PET-MAD-S 1.6 (machine-learned potential) predicts that ordered Mg₀.₅Cd₀.₂₅Zn₀.₂₅Se (Pm, No. 6) (-1% uniaxial strain along [100]) (remark: without LO-TO splitting) has a highest zone-center phonon of 297 cm⁻¹. GGA-PBEsol predicts that CoRh (P4/mmm, No. 123) has a density of states within about 0.2 eV of the Fermi level of 1.265 states/eV per atom, a spin polarisation near the Fermi level of -28.39 % and a largest spin moment on one atom of 1.788 μB. GGA-PBEsol gives Ru2FePb (Fm-3m) a formation energy of 0.41 eV per atom. MACE-MPA-0 (machine-learned potential) predicts that Al₃C₆Hf₄ (P6₃/mmc, No. 194) has an elastic constant C44 of 151.2 GPa, a Poisson's ratio (Hill average) of 0.234, a longitudinal speed of sound in a polycrystal of 6.927 km/s, a transverse speed of sound in a polycrystal of 4.082 km/s and an elastic Debye temperature of 586.9 K. PET-OMat-S (machine-learned potential) gives HgY (Pm-3m, No. 221) (+2% biaxial strain in the (001) plane) a volume of 26.3 Å³ per atom. As measured, unstrained HgY (Pm-3m) has a volume of 24.96 Å³/atom (diffraction). GGA-PBEsol gives CrReS₆ (P4/m, No. 83) (at 10 GPa) a density of states within about 0.2 eV of the Fermi level of 0.415 states/eV per atom. LDA predicts that ordered W₀.₅Mo₀.₅SeTe (P3m1, No. 156) has an electron effective mass of 0.45 electron masses. r²SCAN gives Ga₆La (Pm-3m, No. 221) a theoretical band gap of 0.00 eV. PBE+D3(BJ) gives ordered Cs₀.₅Na₀.₅F (R-3m, No. 166) a formation energy of -2.65 eV per atom. GGA-PBE predicts that Hf2ZrTiO8 (I-42m) has a hole mass (harmonic mean over directions) of 1.661 m_e. GGA-PBE predicts that Ni₃Pt (C2/m, No. 12) (+2% uniaxial strain along [010]) has a density of states within about 0.2 eV of the Fermi level of 1.617 states/eV per atom, a spin polarisation near the Fermi level of -68.87 %, a largest spin moment on one atom of 0.697 μB, an energy relative to the unstrained cell of 2.563 meV/atom and a uniaxial stress, positive in tension of 3.300 GPa. GGA-PBEsol gives Co₃Ge₂PtSi₂ (Pm, No. 6) (at 3 GPa) (remark: doubtful: the average over energy may be far from the value at the Fermi level itself, and can even change the other way) a density of states within about 0.2 eV of the Fermi level of 0.393 states/eV per atom. GGA-PBE gives ReW₇ (P-4m2, No. 115) a volume of 16.1 Å³ per atom. mBJ gives ordered Cd₀.₂Zn₀.₈S (I-4m2, No. 119) (on the lattice of CdZn4Se5) a theoretical band gap of 2.97 eV. As measured, Cd0.2Zn0.8S (alloy, F-43m) has a band gap of 3.25 eV (film, 190 nm, optical absorption). GGA-PBE gives ordered Sn₀.₅Ge₀.₅O₂ (Cmmm, No. 65) (+0.8% uniaxial strain along [100]) (remark: without LO-TO splitting) a highest zone-center phonon of 738 cm⁻¹. GGA-PBE gives a sheet of ordered GaSe₀.₅S₀.₅ (-0.5% biaxial strain in its plane) a theoretical smallest direct gap of 2.242 eV.